First-principles data

According to HSE06 hybrid DFT, Ga5N2P3 [R3m] has a calculated bandgap energy of 0.00 eV. At the rev-vdW-DF2 level, Hf1 Pt2 S10 Ta2 [C2/m, monoclinic] (+4.5% (001) biaxial strain) shows a calculated bandgap energy of 0.00 eV. According to r²SCAN+SOC, Co1 Mo2 Ni1 [P4/mmm, tetragonal] (remark: doubtful) has a DOS within ~0.2 eV of EF of 0.839 states/eV per atom. At the PET-MAD-S 1.6+D3(BJ) (machine-learned potential) level, C10H8N2 [P21/c] (at 1.5 GPa) shows a V/N of 9.1 Å³/atom. Experiment gives C10H8N2 (P21/c) at ambient pressure a volume of 10.67 Å³/atom (100 K, diffraction).